crystal, symmetry, theory, static εr, measured
chalcopyrite AgGaS2, I-42d, r2SCANh, 8.6, static permittivity = 8.37 (chalcopyrite)
NdScO3, Pnma, RPBE, 30.4, "static permittivity = 27 (polycrystal, 298 K)"
scheelite-type CaMoO4, -, BLYP, 12.6, "static permittivity = 10.79 (scheelite, tetragonal, ceramic, microwave dielectric measurement)"
antifluorite Mg2Sn, -, r2SCAN+rVV10, 21.7, static permittivity = 23.75